Calculated properties

Crystal	Symmetry	System	Functional	Remark	Computed smallest direct gap [eV]	measured
monoclinic ordered K0.5Li0.5NbO3	#5	-	PBEsol	-	3.668	-
half-Heusler LiMgAs	-	-	MS2	-	2.362	-
rhombohedral ordered Cd0.5Mg0.5S0.5Te0.5	#160	(10-10)-plane biaxial strain: +3%, cell clamped out of plane	PBE	-	0.558	-
monoclinic PbIn2O4	#9	-	PBE0@PBE	-	4.420	-
cubic ordered Al0.75In0.25P	#215	under biaxial strain of +0.5% in the (001) plane	HSE06@PBE	-	2.355	-
GaAlWO6	P-421m	-0.5% biaxial strain in the (001) plane	PBE	-	1.325	-
cubic CaF2	#225	-	HSE06@PBE	-	9.798	smallest direct gap 12.1 eV (far-UV reflectance)
rhombohedral ordered Zr0.5Ti0.5O2	#166	6 GPa	LDA	-	1.853	Zr0.5Ti0.5O2 (alloy, Pbcn) at ambient pressure: band gap 3.65 eV (diffuse reflectance at room temperature)
tetragonal B2S2Te	#109	under uniaxial strain of -3.6% in the [110] direction, other dimensions fixed	MS2	-	2.156	-
Ge3Si3N8	R3	+1.5% shear strain between [0001] and [11-20]	HSE06@PBE	-	4.697	-
trigonal ordered Ge0.375Si0.625	#156	-	PBE0	doubtful: the step to a band edge, which was taken from another method's bands, may not hold here	1.550	-
triclinic SnSeS	#1	(001)-plane biaxial strain: +1%, cell clamped out of plane	HSEsol	-	1.629	-
rhombohedral ordered LiTa0.5Nb0.5O3	#146	(0001)-plane biaxial strain: +2%, cell clamped out of plane	PBE	-	3.490	-
rock-salt SrTe	Fm-3m	+1.5% biaxial strain in the (001) plane	HSE06@PBE	-	3.256	unstrained SrTe (Fm-3m): smallest direct gap 3.6 eV (optical spectroscopy)
PbTe	-	two-dimensional (2D) nanosheet	LAK	-	1.724	-
In2GaAlN4	Pm	+2% uniaxial strain along [010], other dimensions held	HSE06@PBE	-	1.633	-